Calculated properties

* Na2O [Pn-3m], cell parameters taken from Ag2O: DFT-LDA calculated smallest direct gap 0.765 eV
* WTiSi2 [Pmc21], +1% uniaxial strain along [001]: DFT (PBEsol) longest distance from W to its first shell of neighbours 2.602 Å, mean transverse strain -0.344 %
* NbAs [I41md]: RPBE shear modulus (Hill average) 84.17 GPa, Young's modulus (Hill average) 213.6 GPa, elastic constant C11 254.8 GPa, elastic constant C12 132.1 GPa, elastic constant C13 104.6 GPa, elastic constant C33 206.8 GPa
* YScNi2Ga10 [Pmmm], +4.5% shear, axes [100] and [001]: DFT-LDA density of states within about 0.4 eV of the Fermi level 0.356 states/eV per atom, energy relative to the unstrained cell 4.543 meV/atom, shear stress 2.261 GPa
* rhombohedral BiFeO3 [R3c], +1% biaxial strain in the (0001) plane: DFT (PBE) largest spin moment on one atom 3.710 μB, energy relative to the unstrained cell 1.941 meV/atom, mean in-plane stress, positive in tension 2.677 GPa [measured: BiFeO3 (R3c): ordered moment 3.9 μB (for Fe, give or take 0.2, including the spin that spreads onto neighbouring oxygen, at 5 K, by inelastic neutron scattering, on a single crystal)]
* W2MoSi6 [C2/m]: DFT-LDA (remark: doubtful) density of states within about 0.2 eV of the Fermi level 0.092 states/eV per atom
* SnHgSeTe [Pm]: rVV10 formation energy -0.19 eV per atom
* ordered Ta0.75Nb0.25N [C2], +3.38% shear, axes [010] and [100]: rev-vdW-DF2 calculated band gap 0.51 eV
* hexagonal GeSb4Te7 [P-3m1]: vdW-DF-cx formation energy -0.14 eV per atom [measured: formation enthalpy -135.32 kJ/mol (layered tetradymite-like, 298 K, silver-saturated, extrapolated from 455-505 K, EMF of galvanic cells)]
* BaYMn2O5 [P4/mmm], +2.4% strain applied along the [001] axis: BLYP (remark: not the ground state) net magnetic moment 0.89 μB per atom [measured: unstrained BaYMn2O5 (P4/nmm): saturation moment per atom 0.1056 μB (powder, magnetization)]
* Ta3WN4 [Imm2], +2% (010) biaxial strain, out-of-plane dimension fixed: SevenNet-l3i5 (machine-learned potential) energy relative to the unstrained cell 20.12 meV/atom, mean in-plane stress, positive in tension 14.55 GPa
* ordered In0.5Al0.5P0.5As0.5 [Pmm2]: PET-OMat-S (machine-learned potential) lowest optical phonon at the zone centre (negative if imaginary) 79.08 cm⁻¹
* DyFe2Si2 [I4/mmm]: AM05+U (remark: doubtful: the cells may be in different spin or electronic states, so their differences needn't come from the stated change) density of states within about 0.2 eV of the Fermi level 1.457 states/eV per atom, spin polarisation near the Fermi level -57.55 %, largest spin moment on one atom 4.699 μB
* ordered WS0.5Se1.5 [P3m1]: PET-OMAD-S (machine-learned potential) (remark: doubtful: it includes the strain energy of another functional's geometry) formation energy -0.66 eV per atom
* MnBr2, 2D form: DFT-LDA (remark: not the ground state) mean in-plane Young's modulus of the sheet 33.82 N/m, largest spin moment on one atom 4.308 μB
* In4Al2P3Sb3 [Cm], +2.4% strain applied along the [100] axis: DFT (PBE) energy relative to the unstrained cell 3.377 meV/atom, uniaxial stress, positive in tension 1.580 GPa